Calculated properties

With hybrid DFT (HSE06), we obtain for AgBiO2 (space group R-3m) a computed VBM–CBM gap of 1.84 eV.
Calculations on Sr2Hf2SiCl5 (space group Immm) (+0.5% biaxial strain in the (010) plane) with DFT (PBEsol) yield a volume of 23.7 Å³ per atom.
Calculations on γ-indium monoselenide (space group R3m) with HSE06@PBE yield a computed VBM–CBM gap of 0.85 eV. Measurements on it find a band gap of 1.35 eV (layered bulk crystal, polytype not specified, optical transmission).
With MACE-MPA-0 (machine-learned potential), we obtain for AlGa2SbN2As2 (space group P3m1) a K0 of 61 GPa.
Calculations on an isolated sheet of VNb2Mo3S12 (biaxial in-plane strain ε = -1.5%) with DFT (PBEsol) yield a computed VBM–CBM gap of 0.00 eV.
Calculations on AlTi4Si3 (space group Pm) ((010) biaxial strain, ε = -1.6%) with MACE-MPA-0 (machine-learned potential) yield a volume of 14.9 Å³ per atom.
With DFT (PBE), we obtain for PbMgCa2Ge2 (space group P-4m2) ((110) biaxial strain, ε = +2.4%) a computed VBM–CBM gap of 0.00 eV.
Calculations on Al5In2 (space group C2/m) ((100) biaxial strain, ε = +1%) with DFT-LDA yield a lattice constant a of 8.856 Å, a unit-cell edge length b of 2.995 Å, a unit-cell parameter c of 10.06 Å, a mass density of 4.552 g cm⁻³, a mean NN distance of 2.767 Å and a shortest Al–X distance (X in the first shell) of 2.704 Å.
Calculations on GaAl2B3Sb6 (space group P3m1) with DFT (PBEsol) yield a volume of 23.0 Å³ per atom.
With DFT-LDA, we obtain for PtPd (space group P-3m1) a DOS within ~0.2 eV of EF of 2.100 states/eV per atom and a mean carrier speed at the Fermi energy of 2.738 10⁵ m/s.
Calculations on In2GaAl3Sb3As3 (space group Cm) with SevenNet-l3i5 (machine-learned potential) (remark: without LO-TO splitting) yield a top zone-centre optical mode of 284 cm-1.
With PET-OMat-S (machine-learned potential), we obtain for NbHf4N5 (space group I4/mmm) a lowest zone-center optical phonon frequency (negative if imaginary) of 74.47 cm-1.
Calculations on CuGa2 (space group Fm-3m) with DFT (PBE) yield a ΔEf of -0.03 eV/atom.
Calculations on YPbPS (space group P4/mmm) with DFT (PBE) yield a DOS within ~0.2 eV of EF of 0.057 states/eV per atom, a G_VRH of 41.30 GPa, an E_VRH of 103.5 GPa, an elastic constant C11 of 130.7 GPa, an elastic constant C12 of 64.28 GPa and an elastic constant C13 of 21.17 GPa.
With EAM (force field), we obtain for AlPtMo6 (space group Pm-3) ((110) biaxial strain, ε = +0.8%) an E_strained − E_unstrained of 2.427 meV atom⁻¹ and an average in-plane stress (tensile positive) of 2.982 GPa.
Calculations on ReMoS4 (space group P-6m2) with DFT (PBE) yield a DOS within ~0.2 eV of EF of 0.580 states/eV per atom.
With DFT (r2SCAN), we obtain for GaAl2InO6 (space group R3) a lowest zone-center optical phonon frequency (negative if imaginary) of 166.2 cm-1, a relative permittivity εr (electronic contribution, averaged over directions) of 3.675, a long-wavelength refractive index n∞ averaged over polarisation directions of 1.917 and a double refraction (ne − no) of -0.043.
With DFT (r2SCAN), we obtain for HgZnSSe (space group Pmm2) ((001) biaxial strain, ε = +3%) an E_strained − E_unstrained of 7.691 meV atom⁻¹ and an average in-plane stress (tensile positive) of 1.684 GPa.
Calculations on In4GaAlN6 (space group Cm) (-2% uniaxial strain along [001]) with GFN1-xTB (tight binding) yield a volume of 15.5 Å³ per atom.
With revTPSS, we obtain for Zr3Hf2CN4 (space group I4mm) a DOS within ~0.2 eV of EF of 0.305 states/eV per atom.
With HSE06@PBE, we obtain for WMoS3Se (space group P3m1) (-1.2% biaxial strain in the (0001) plane) a computed VBM–CBM gap of 1.39 eV.
With DFT (PBE), we obtain for Ni2FeCr (space group Pmmm) ((001) biaxial strain, ε = -0.8%) a lattice constant a of 2.493 Å, a unit-cell edge length b of 3.607 Å, a unit-cell parameter c of 4.988 Å, a mass density of 8.338 g cm⁻³, a mean NN distance of 2.490 Å and a shortest Ni–X distance (X in the first shell) of 2.487 Å.
With DFT-LDA, we obtain for delafossite AlAuO2 (space group R-3m) a volume of 10.8 Å³ per atom.
Calculations on SnPbAu2S5 (space group P3m1) with rev-vdW-DF2 yield a mass density of 7.627 g cm⁻³, a mean NN distance of 2.612 Å, a lattice constant a of 3.839 Å, a unit-cell parameter c of 15.02 Å and a mean Au-site bond distance (CN = 6) of 2.613 Å.
Calculations on Ga2PSb (space group P-4m2) (+1.5% biaxial strain in the (001) plane) with PBE0 yield a computed VBM–CBM gap of 1.54 eV.
Calculations on Co6TaNb (space group P4/mmm) with SevenNet-l3i5 (machine-learned potential) yield a G_VRH of 69.39 GPa, an E_VRH of 189.3 GPa, an elastic constant C11 of 303.7 GPa, an elastic constant C12 of 194.0 GPa, an elastic constant C13 of 196.1 GPa and an elastic constant C33 of 304.8 GPa.
Calculations on SnGe3S2Se2 (space group Pm) (+2.4% [010] uniaxial strain, lateral dimensions fixed) with PBEsol0 yield a computed minimum direct band gap of 2.130 eV.
With DFT (PBEsol), we obtain for SnGeSi2O8 (space group Cmmm) (at 15 GPa) a directionally averaged hole effective mass (harmonic mean) of 1.259 m_e.
With DFT (PBE), we obtain for manganese gallium nitride (Mn3GaN) (space group Pm-3m) (remark: doubtful: it includes the strain energy of another functional's geometry) a ΔEf of -0.24 eV/atom.
Calculations on CsLiZnF4 (space group P4/mmm) with PET-OMAD-S (machine-learned potential) yield a volume of 16.2 Å³ per atom.
With DFT (PBE), we obtain for Ni2Pd2GeSi (space group P-6m2) a DOS within ~0.2 eV of EF of 0.596 states/eV per atom.
With DFT (PBEsol), we obtain for Sn3Hf4 (space group P6/mmm) a mass density of 11.85 g cm⁻³, a mean NN distance of 2.837 Å, a lattice constant a of 5.737 Å, a unit-cell parameter c of 5.263 Å and a mean Sn-site bond distance (CN = 12) of 3.052 Å.